formula  symmetry  case  functional  remark  theoretical band gap Eg [eV]  experiment
MnCdZn2  I4/mmm  -  PBEsol+DMFT  -  0.0  -
WTi2Al3  Amm2  -  HSE06 hybrid DFT  -  0.0  -
Cs2CdPH  P21/m  -  HSE12s  -  2.2  -
trigonal Hf3SSeTe4  P3m1, trigonal  -1.6% biaxial strain in the (0001) plane  r2SCAN+D3(BJ)  -  0.0  -
orthorhombic V3GeN  Cmcm, orthorhombic  +3.6% biaxial strain in the (001) plane  r2SCAN meta-GGA  -  0.0  -
trigonal TlGeBiI6  P312, trigonal  -  B1WC  -  2.6  -
tetragonal GaFeY  P4/nmm, tetragonal  +2% biaxial strain in the (110) plane, other dimensions held  r2SCAN meta-GGA  -  0.0  -
tetragonal WLi2S4  I-42m, tetragonal  -  HSE06 hybrid DFT  -  2.3  -
trigonal CoCuK2H6  P-3m1, trigonal  -  N12-SX  -  2.6  -
hexagonal AgH  P63mc, hexagonal  -  optB88-vdW  -  0.9  -
triclinic Zn2Ag4Si2SeSTe6  P1, triclinic  -  PBE0  doubtful  1.4  -
cubic Cu3Ti  Pm-3m, cubic  -  r2SCAN+rVV10  -  0.0  -
PdCu4Ag2In2  C2/m  -  DFT-LDA  -  0.0  -
tetragonal Fe2Sr3O4F2  I4/mmm, tetragonal  -  HSE06 hybrid DFT  doubtful: the run may have ended in a false, metastable or unconverged electronic or spin state  0.0  -
rhombohedral InNaO2  R-3m, rhombohedral  -1.6% uniaxial strain along [1-100]  HSE06 hybrid DFT  -  3.6  unstrained InNaO2 (rhombohedral delafossite, R-3m): band gap 3.9 eV (powder, diffuse reflectance spectroscopy)
orthorhombic WBi2O6  Aea2, orthorhombic  +2% biaxial strain in the (100) plane, other dimensions held  GGA-PBEsol  -  2.2  -